- orthorhombic Ba2AuTeSe5 (space group Cmc21): HSE calculated band gap with spin-orbit coupling 0.00 eV
- DyReB4 (space group Pbam): r²SCAN (remark: 4f levels left out) calculated band gap with spin-orbit coupling 0.00 eV
- rhombohedral SbAs (antimony arsenide) (space group R-3m): r2SCAN+rVV10 calculated band gap with spin-orbit coupling 0.00 eV [measured: SbAs (R3m): band gap 0 eV (metallic, no gap)]
- CsCl-type plutonium monotelluride: r2SCAN+rVV10 calculated band gap with spin-orbit coupling 0.00 eV